{"compound": "CoNi4Si10", "space_group": "R-3m", "method": "DFT (PBEsol)", "mean atomic volume [Å3/atom]": 12.9}
{"compound": "breithauptite (nickel antimonide)", "space_group": "P63/mmc", "system": "+1% uniaxial strain along [0001]", "method": "r2SCAN meta-GGA", "mean atomic volume [Å3/atom]": 17.2, "observed": "unstrained NiSb (P63/mmc): volume = 17.28 Å³/atom (diffraction)"}
{"compound": "SrCo6As4", "space_group": "P-6m2", "method": "DFT (PBE)", "mean atomic volume [Å3/atom]": 13.8}
{"compound": "IrNiSi2", "space_group": "Pm", "method": "DFT (PBE)", "mean atomic volume [Å3/atom]": 13.6}
{"compound": "ordered Sn0.375Ge0.625", "space_group": "Cm", "method": "PET-MAD-S 1.6 (machine-learned potential)", "mean atomic volume [Å3/atom]": 27.6}
{"compound": "Li2HfMoO6", "space_group": "R3", "method": "PET-OMat-S (machine-learned potential)", "mean atomic volume [Å3/atom]": 11.6}
{"compound": "MgGeO2", "space_group": "Cmc21", "method": "rev-vdW-DF2", "mean atomic volume [Å3/atom]": 12.0}
{"compound": "Rb3NbSe4", "space_group": "I-42m", "method": "MACE-MPA-0+D3(BJ) (machine-learned potential)", "mean atomic volume [Å3/atom]": 42.8}
{"compound": "HfZrTi2Si4", "space_group": "Pmmm", "system": "at 10 GPa", "method": "DFT (PBEsol)", "mean atomic volume [Å3/atom]": 14.7}
{"compound": "CdSn3S4", "space_group": "R-3m", "system": "-1.5% uniaxial strain along [0001]", "method": "PET-MAD-S 1.6 (machine-learned potential)", "mean atomic volume [Å3/atom]": 23.4}
{"compound": "ZnGeN2", "space_group": "R3m", "method": "DFT (PBEsol)", "mean atomic volume [Å3/atom]": 11.5, "observed": "ZnGeN2 (Pna21): volume = 11.40 Å³/atom (diffraction)"}
{"compound": "tetragonal CsPb2Cl5", "space_group": "I4/mcm", "system": "at 3 GPa", "method": "DFT (PBEsol)", "mean atomic volume [Å3/atom]": 26.0, "observed": "CsPb2Cl5 (I4/mcm) at ambient pressure: volume = 30.19 Å³/atom (223 K, diffraction)"}
{"compound": "PdIn", "space_group": "Pm-3m", "system": "at 2.5 GPa", "method": "rSCAN", "mean atomic volume [Å3/atom]": 17.2}
{"compound": "CoNi7Si3Ge", "space_group": "Pm", "method": "DFT (PBEsol)", "mean atomic volume [Å3/atom]": 10.8}
{"compound": "Ta2Co21B6", "space_group": "Fm-3m", "method": "SevenNet-0 (machine-learned potential)", "mean atomic volume [Å3/atom]": 10.0}
{"compound": "hcp Mg", "space_group": "P63/mmc", "system": "at 8 GPa", "method": "MEAM (force field)", "mean atomic volume [Å3/atom]": 19.9, "observed": "Mg (P63/mmc) at ambient pressure: volume = 23.24 Å³/atom (diffraction)"}